Computed values

| Crystal | Symmetry | System | Functional | Remark | Result | observed |
|---|---|---|---|---|---|---|
| MgIn | P4/mmm | (110) surface, 13.9 Å film | DFT (LDA) | - | electron work function 4.1 eV | - |
| ordered Hf₀.₅Ti₀.₅GeSi | F222, No. 22 | (110) surface plane, 8.7 Å thick film | DFT-PBE | - | electronic density of states near the Fermi level (within about 0.2 eV) 0.519 states/eV per atom | - |
| InGa₂P₃ | P6₃mc, No. 186 | neutral antisite gallium on the phosphorus sublattice (Ga_P) (next to 4 Ga), supercell size: 36 atoms, reference: pure elements | r2SCAN+D3(BJ) | doubtful: it includes the strain energy of another functional's geometry | defect formation energy 2.6 eV | - |
| LiScTe₄ | P2₁/c, No. 14 | (001) surface plane, 3.5 Å thick film | DFT-PBEsol | - | average nearest-neighbour interatomic distance 2.773 Å; distance between the top and bottom atomic planes of the slab 1.220 Å; smallest interatomic separation 2.767 Å | - |
| HfZrCN | R3m, No. 160 | - | DFT-PBE | - | V/N 12 Å^3/atom | - |
| ZrMoS4 | Pmma | Br substituting for S (next to 2 Mo and 1 Zr), 12.5% Br | DFT (LDA) | - | electronic density of states near the Fermi level (within about 0.4 eV) 0.481 states/eV per atom | - |
| ordered InTe₀.₂₅Se₀.₃₇₅S₀.₃₇₅ | P3m1, No. 156 | lead dopant on an indium site (Pb_In) (site 6 of 8), 4.17% Pb-doped | PBE+D3(BJ) | doubtful | total spin moment per cell 0.333 μ_B; maximum local spin moment 0.034 μ_B | - |
| ordered PbSe₀.₄Te₀.₆ | C2/m, No. 12 | (010) surface plane, 6.3 Å thick film | SevenNet-0 (machine-learned potential) | - | surface energy per unit area 0.1 J/m2 | - |
| trigonal Se | P3221 | Cl substituting for Se, 1 in 27 | PBE+D3(BJ) | - | a 4.010 Å; lattice constant c 5.200 Å; avg. dopant–NN distance (2 neighbors) 2.844 Å; volumetric strain based on volume per atom -0.697 % | - |
| ordered AlP₀.₂As₀.₈ | R3m, No. 160 | - | DFT-PBEsol | - | C13 39.71 GPa; C33 145.7 GPa; C44 35.74 GPa | - |
| ordered Ge₀.₂₅Si₀.₇₅ | R3m, No. 160 | (112̄0) surface plane, H-passivated thin film, t = 15.5 Å | r2SCAN+rVV10 | - | ionization potential 4.7 eV | - |
| ordered Ga₀.₇₅Al₀.₂₅P₀.₂₅Sb₀.₇₅ | Cm, No. 8 | - | PET-OMat-S (machine-learned potential) | - | bulk elastic modulus 51 GPa | - |
| CdInAlO4 | R3m | (11-20) surface, 8.3 Å film | DFT-PBE | - | electron affinity 4.5 eV | - |
| BaMn₂As₂ | I4/mmm, No. 139 | (101) surface plane, 7.5 Å thick film | AM05 | not the ground state | calculated electronic band gap 0.0 eV | bulk BaMn2As2 (I4/mmm): band gap 0.86 eV (single crystal, infrared transmission) |
| ordered Sn₀.₅Si₁.₅GeN₄ | Pm, No. 6 | - | PET-OMat-S+D3(BJ) (machine-learned potential) | - | V/N 12 Å^3/atom | - |
| HfTiN | Cmmm, No. 65 | sodium dopant on a hafnium site (Na_Hf), 1-in-8 replacement | WC | - | electronic density of states near the Fermi level (within about 0.4 eV) 0.517 states/eV per atom | - |
| ordered MgS₀.₅Se₀.₅ | R3̄m, No. 166 | - | DFT-r2SCAN | doubtful: it includes the strain energy of another functional's geometry | formation energy from the elements -1.6 eV/atom | - |
| CrSeTe | P3m1 | - | vdW-DF-cx | doubtful: it includes the strain energy of another functional's geometry | formation energy from the elements -0.3 eV/atom | - |
| InGa2PAs2 | Imm2 | (100) surface, 6.1 Å film | DFT-r2SCAN | - | surface energy per unit area 0.8 J/m2 | - |
| ordered Sc₀.₅Al₀.₅N | R3̄m, No. 166 | carbon dopant on a nitrogen site (C_N), 1-in-14 replacement | MACE-MPA-0 (machine-learned potential) | - | substitutional energy 3.3 eV | - |
| HfSn3Se8 | P2/m | - | PBE+D3(BJ) | - | formation energy from the elements -0.6 eV/atom | - |
| ordered WSe₁.₅S₀.₅ | - | arsenic dopant on a sulfur site (As_S) in a sheet, 16.7% As-doped | DFT (LDA) | doubtful | electron work function 5.1 eV | - |
| monoclinic InSe | - | 2D sheet, 1L nanosheet | HSE06@PBE | - | ionization potential 5.8 eV | - |
| WZ AlAs | - | (101̄0) surface plane, 10.4 Å thick film | HSE06@PBE | - | ionization potential 5.8 eV | AlAs (F-43m): ionisation energy 6 eV |
| LiCo₂O₄ | Imma, No. 74 | sodium dopant on a lithium site (Na_Li), 1-in-4 replacement | DFT-PBEsol | - | substitutional energy 1.4 eV | - |
| wurtzite AlP | P6₃mc, No. 186 | (101̄0) surface plane, 16.7 Å thick film | r2SCAN+D3(BJ) | - | calculated min. direct gap 2.308 eV | bulk AlP (zincblende, F-43m): smallest direct gap 3.62 eV (298 K) |
| ordered ZnSn₀.₅Ge₀.₅N₂ | Pc, No. 7 | - | DFT-PBEsol | - | V/N 12 Å^3/atom | - |
| Cs₂ScAgCl₆ | Fm3̄m, No. 225 | neutral antisite silver on the cesium sublattice (Ag_Cs), supercell size: 30 atoms, reference: pure elements | DFT-PBEsol | - | defect formation energy 4.3 eV | - |
| rutile ZnF2 | P42/mnm | (110) surface, 10.0 Å film | HSE06@PBE | - | ionization potential 10.1 eV | - |
| Ta₂NbCN₂ | P1, No. 1 | neutral tantalum vacancy (V_Ta) (3-fold site), simulation box of 36 atoms | r2SCAN+SOC | - | electronic density of states near the Fermi level (within about 0.4 eV) 0.262 states/eV per atom | - |
| MnP-type PtSi | - | (010) surface plane, 5.5 Å thick film | AM05 | doubtful: it includes the strain energy of another functional's geometry | surface energy per unit area 1.6 J/m2 | - |
| CsRbGa2S4 | C2 | - | SevenNet-0+D3(BJ) (machine-learned potential) | - | shear modulus (VRH average) 6.85 GPa; modulus of elasticity (Hill average) 18.20 GPa | - |